Simulation summary

DFT-HSE06 gives V_Te× (site 5 of 7) in Be₃Zn₄Te₇ (space group R3m) (42-atom cell) a calculated maximum gap around the Fermi energy of 1.517 eV and a calculated electronic gap between occupied and empty levels of 1.517 eV.
Measurements on CdS (F-43m) find a band gap of 2.4 eV (sphalerite). DFT-HSE06 gives zinc-blende CdS a calculated maximum gap around the Fermi energy of 2.109 eV and a calculated electronic gap between occupied and empty levels of 2.109 eV.
Experimentally, LiTaO3 (R3c) has a band gap of 4.6 eV. DD-r²SCANH gives ferroelectric LiTaO₃ (space group R3c) a calculated maximum gap around the Fermi energy of 5.898 eV and a calculated electronic gap between occupied and empty levels of 5.898 eV.
HSE12s gives Ti_In (site 2 of 5) in In₅AlP₂As₄ (space group P3m1) (5% Ti) (remark: doubtful) a calculated maximum gap around the Fermi energy of 1.031 eV.
r²SCAN50 predicts that GeSb4S7 (space group P-3m1) (remark: doubtful) has a calculated maximum gap around the Fermi energy of 2.541 eV and a calculated electronic gap between occupied and empty levels of 2.541 eV.
As measured, BaSi2 (Pnma) has a band gap of 1.3 eV. DFT-HSE06 gives BaSi₂ (space group Pnma) a calculated maximum gap around the Fermi energy of 1.104 eV and a calculated electronic gap between occupied and empty levels of 1.104 eV.
HISS predicts that Sn_Se× (next to 2 Hf and 1 Sn) in a sheet of HfSn₂S₃Se₃ (27-atom cell) has a calculated maximum gap around the Fermi energy of 1.133 eV and a calculated electronic gap between occupied and empty levels of 0.186 eV.
TASK predicts that Mg2Cd2ZnTe5 (space group Cm) has a calculated maximum gap around the Fermi energy of 2.320 eV and a calculated electronic gap between occupied and empty levels of 2.320 eV.
Measurements on undoped RbSn2Br5 (I4/mcm) find an optical gap of 3.08 eV (powder, 295 K, diffuse reflectance). DD-RSH-CAM predicts that a substitutional potassium impurity at the rubidium site in RbSn$_{2}$Br$_{5}$ (space group Fmmm, No. 69) (1 in 4) has a calculated maximum gap around the Fermi energy of 3.834 eV and a calculated electronic gap between occupied and empty levels of 3.834 eV.
DFT-HSE06 predicts that Ga₆Al₉As₂P₁₀Sb₃ (space group C2) (middle pair) has a calculated maximum gap around the Fermi energy of 1.464 eV and a calculated electronic gap between occupied and empty levels of 1.464 eV.
HSE12 gives Si substituting for Sb in FrNa2SbS4 (space group I-42m) (1 in 4) a calculated maximum gap around the Fermi energy of 2.551 eV, a M_tot per cell of 1 μB and a largest on-site spin moment of 0.157 μB.
DFT-PBEsol gives Sc_Zr in ZrSnS₄ (space group P2₁) (1 in 4) a calculated maximum gap around the Fermi energy of 0.706 eV and a calculated electronic gap between occupied and empty levels of 0.000 eV.
evGW@r²SCAN gives CuBO2 (space group I-42d) a calculated maximum gap around the Fermi energy of 3.431 eV and a calculated electronic gap between occupied and empty levels of 3.431 eV.
DFT-HSE06 gives Cl_F (next to 2 Cd) in Rb₂MgCdF₆ (space group P4/mmm) (1 in 18) a calculated maximum gap around the Fermi energy of 6.279 eV and a calculated electronic gap between occupied and empty levels of 6.279 eV.
rVV10 predicts that VS₂N₃Br₂ (space group P-1) has a calculated maximum gap around the Fermi energy of 0.583 eV and a calculated electronic gap between occupied and empty levels of 0.583 eV.
Experimentally, MgBi2O6 (P42/mnm) has an optical gap of 1.8 eV (at an unstated temperature, on a degenerate n-type polycrystal). B1WC gives trirutile-type MgBi₂O₆ a calculated maximum gap around the Fermi energy of 1.815 eV and a calculated electronic gap between occupied and empty levels of 0.865 eV.
DFT-HSE06 predicts that a neutral Ag-on-Cu antisite in Sr2AgCuAs2 (space group P-6m2) (24-atom cell) has a calculated maximum gap around the Fermi energy of 0.609 eV and a calculated electronic gap between occupied and empty levels of 0.609 eV.
DD-RSH-CAM predicts that Ag_Al (4-fold site) in brownmillerite-type Ca₂Al₂O₅ (1 in 8) has a calculated maximum gap around the Fermi energy of 3.987 eV, a calculated electronic gap between occupied and empty levels of 2.530 eV, a M_tot per cell of 0.000 μB and a largest on-site spin moment of 0.334 μB.
DFT-HSE06 predicts that ScIn₂AlN₄ (space group P3m1) has a calculated maximum gap around the Fermi energy of 1.958 eV and a calculated electronic gap between occupied and empty levels of 1.958 eV.
DFT-HSE06 gives a neutral Zn vacancy in Zn2CdTe3 (space group Cmc21) (36-atom cell) a calculated maximum gap around the Fermi energy of 1.898 eV and a calculated electronic gap between occupied and empty levels of 0.000 eV.
When ZrSiO4 (I41/amd) is measured, the band gap is 7.1 eV (estimate from synchrotron-excited luminescence spectra). RS-DDH gives zircon-type ZrSiO₄ a calculated maximum gap around the Fermi energy of 7.290 eV and a calculated electronic gap between occupied and empty levels of 7.290 eV.
DFT-HSE06 gives B_Si (next to 4 Si) in GeSi₂ (space group P2/m) (6.25% B) a calculated maximum gap around the Fermi energy of 0.863 eV and a calculated electronic gap between occupied and empty levels of 0.000 eV.
DFT-HSE06 gives P_S (site 1 of 3) in Ba₂CdS₃ (space group Pnma) (1 in 24) a calculated maximum gap around the Fermi energy of 1.455 eV, a calculated electronic gap between occupied and empty levels of 1.432 eV, a M_tot per cell of 1 μB and a largest on-site spin moment of 0.525 μB.
As measured, undoped NiO (R-3m) has a band gap of 4.0 eV (powder, O K-edge x-ray emission and absorption). DFT-PBEsol predicts that Mn_Ni in NiO (space group R-3m) (1 in 14) has a calculated maximum gap around the Fermi energy of 0.411 eV and a calculated electronic gap between occupied and empty levels of 0.411 eV.